Compound	Space group	Case	Method	Remark	Result	lab value
Zr4C2O	No. 12	-	PBEsol	without LO-TO splitting	maximum zone-center phonon frequency (no LO-TO splitting) 606 1/cm	-
NbCu2	No. 191	point defect Mo_Nb, 1/12 substitution	PBEsol	-	N(E) within ~0.4 eV of EF 0.372 states/eV per atom	-
CoPd(11-20) surface	No. 187	4.0-Å-thick slab	PBEsol	-	net spin moment 1.14 μB per atom	-
GdNbO4	C2/c	-	HSE06	-	highest spin moment of any atom 6.940 μB	-
Cs4IrS3O	No. 1	-	PBEsol	not the ground state	formation energy from the elements -0.87 eV/atom	-
LuAgSn(10-10) surface	No. 186	8.0-Å-thick slab	optB88-vdW	-	E_vac − EF 4.59 eV	-
Y6CoBr10(001) surface	No. 2	8.4-Å-thick slab	HISS	doubtful: it includes the strain energy of another functional's geometry	surface energy σ 0.09 J/m^2	-
CaC12	No. 191	-	vdW-DF-C09	-	N(E) within ~0.4 eV of EF 0.167 states/eV per atom	-
La4BiAs2Se	No. 10	point defect Sb_Bi, 1/4 substitution	MACE-MPA-0 (machine-learned potential)	-	energy of substitution -0.54 eV	-
AlB2-type zirconium boride	-	point defect W_Zr, 1/8 substitution	r²SCAN+SOC	-	N(E) within ~0.4 eV of EF 0.167 states/eV per atom	-
copper(I) antimonide	No. 221	-	r2SCAN	-	N(E) within ~0.4 eV of EF 0.282 states/eV per atom	-
cubic titanium trialuminide	-	-	OFR2	-	formation energy from the elements -0.39 eV/atom	TiAl3 (I4/mmm): formation enthalpy -147.7 kJ/mol (298 K, direct reaction calorimetry)
Sr2Ni4SnSb3	No. 115	point defect Sn_Ni⁰ (site 1 of 3), 30-atom supercell, referenced to the pure elements	HSE06	doubtful: it includes the strain energy of another functional's geometry	formation energy 1.25 eV	-
Sr2MgRh4Ge3	C222	Bi substituting for Ge (4-fold site), 1 in 9	HSE06	-	energy of substitution 0.33 eV	-
SnCdSe2	No. 160	-	r²SCAN+D3(BJ)	doubtful: two programs disagree under rev-vdW-DF2	mean atomic volume 30.1 Å^3/atom	-
L12 Ni3Fe	-	point defect Ta_Ni, 1/24 substitution	PBEsol	doubtful	M_tot per cell 34.95 μB	-
PbAt2	No. 186	freestanding sheet, layer number N = 1	SCAN	-	electron affinity χ 3.85 eV	-
FeCo7	No. 187	-	HISS	-	N(E) within ~0.2 eV of EF 0.307 states/eV per atom; spin polarization around the Fermi energy -37.76 %; highest spin moment of any atom 2.997 μB	-
In6NPAs4	Pm	neutral In vacancy (site 1 of 6), 24-atom cell	LDA	doubtful	M_tot per cell 0.000 μB; highest spin moment of any atom 0.000 μB	-
BaAgInP2(110) surface	No. 12	8.1-Å-thick slab	HSE06	-	mean nearest-neighbor separation 2.605 Å; z_max − z_min of the slab's atomic positions 6.811 Å; shortest nearest-neighbor distance 2.435 Å	-
Zr2AuAl2(100) surface	No. 127	19.7-Å-thick slab	HISS+SOC	-	E_vac − EF 3.83 eV	-
Mo6MnFeAl4C4	No. 8	-	PET-OMat-S (machine-learned potential)	-	polycrystalline shear wave velocity 3.604 km/s; elastic Debye temperature θD 512.2 K	-
Y3Pt2Ni(100) surface	No. 11	10.9-Å-thick slab	r2SCAN	-	N(E) within ~0.2 eV of EF 0.685 states/eV per atom	-
MgFe6P4	No. 187	point defect O_P (6-fold site), 1/12 substitution	PBEsol	-	N(E) within ~0.4 eV of EF 1.032 states/eV per atom; spin polarization around the Fermi energy -16.89 %; M_tot per cell 6.335 μB; highest spin moment of any atom 1.239 μB	-